Calculated properties

At the DFT-r2SCAN level, a neutral Rb vacancy (10-fold site) in Rb2P3 (Fmmm) (30-atom cell) shows an average displacement of first-nearest-neighbor atoms away from the defect site of 0.058 Å and a largest atomic shift in the host crystal of 0.187 Å. At the evGW@r²SCAN level, orthorhombic bismuth metasilicate (Cmc2₁) shows a computed bandgap of 4.33 eV. According to r²SCAN-L, Cl substituting for S in Zr2AgS4 (Fd-3m) (1 in 32) (remark: doubtful: it includes the strain energy of another functional's geometry) has a substitution energy of 0.24 eV. At the DFT-r2SCAN level, iodine at the tellurium position in Pb₄S₂SeTe (P1̄) (on 1 of 4 sublattice sites) shows a lattice constant a of 4.346 Å, a lattice parameter b of 7.614 Å, a cell length c of 15.18 Å, an average distance from the dopant site to its 6 nearest neighbors of 3.374 Å and a volumetric strain based on volume per atom of 0.917 %. According to DFT (LDA), molybdenum at the zinc position in chalcopyrite zinc silicon phosphide (I4̄2d) (on 1 of 8 sublattice sites) has a computed ε(lowest unoccupied) − ε(highest occupied) of 0.224 eV. At the WC level, Be₃HgTe₂S₂ (Cmm2) shows an E_f of -0.46 eV atom⁻¹. According to SevenNet-l3i5 (machine-learned potential), Ru₂CoNi₂Al₅ (P4/mmm) has an E_f of -0.69 eV atom⁻¹. According to DFT-HSE06, the (110) facet of Ca₄Mg (P4̄2₁c) (9.9-Å-thick slab) has an E_vac − E_F of 2.67 eV. At the DFT-HSE06 level, sodium at the strontium position (20-fold site) in Sr₃Pd₇In₂ (R3̄m) (on 1 of 12 sublattice sites) shows a N(E) within ~0.4 eV of E_F of 0.338 states/eV per atom. According to vdW-DF-cx, a neutral Al vacancy (site 1 of 3) in Sr2CaAg2Al7 (C2/m) (36-atom cell) has a N(E) within ~0.4 eV of E_F of 0.443 states/eV per atom. At the DFT-HSE06 level, neutral oxygen in an interstitial position in Hf₂CrIn (P4/mmm) (relative to the pure elements, supercell of 32 atoms) (remark: doubtful: it includes the strain energy of another functional's geometry) shows an E_form of -1.76 eV. At the OFR2 level, V₂Pd₃Au₃ (Fmmm) (remark: doubtful: it includes the strain energy of another functional's geometry) shows an E_f of -0.11 eV atom⁻¹. According to DFT-PBEsol, a neutral strontium vacancy defect in SrHgSn (Cmc2₁) (relative to the pure elements, supercell of 24 atoms) has an E_form of 2.49 eV. According to DFT-HSE06, zinc-blende aluminium phosphide (F4̄3m) has a computed maximum gap around the Fermi energy of 2.283 eV and a computed ε(lowest unoccupied) − ε(highest occupied) of 2.283 eV. As measured, it has a band gap of 2.5 eV. At the DFT-HSE06 level, Cu2SnS3 (Cmc21) shows a computed bandgap of 0.77 eV. At the r²SCAN+D3(BJ) level, lithium at the magnesium position (site 1 of 3) in Mg₃ZnO₄ (Cm) (on 1 of 12 sublattice sites) shows a computed maximum gap around the Fermi energy of 3.200 eV and a computed ε(lowest unoccupied) − ε(highest occupied) of 0.000 eV.